First-principles data

HSE06@PBE gives BN (Fmm2, no. 42) (under biaxial strain of -3.6% in the (010) plane) a calculated smallest direct gap of 6.206 eV. In experiments on BN (hexagonal (layered), P63/mmc), the smallest direct gap is 6.42 eV (film, 300 K, photocurrent excitation spectroscopy).
LDA gives C (Ia-3) a calculated smallest direct gap of 2.458 eV. Experiment gives C (Fd-3m) a smallest direct gap of 7.06 eV (extrapolated to 0 K, by spectroscopic ellipsometry, on type IIa diamond, or 7.14 eV by another analysis of the spectra).
PBEsol predicts that 2H-SiC (P63mc) (started as wurtzite) has a calculated smallest direct gap of 3.859 eV. As measured, SiC (3C, F-43m) has a smallest direct gap of 6.0 eV (298 K).
LDA predicts that Mg6S5Se (P3m1, no. 156) has a calculated smallest direct gap of 2.423 eV.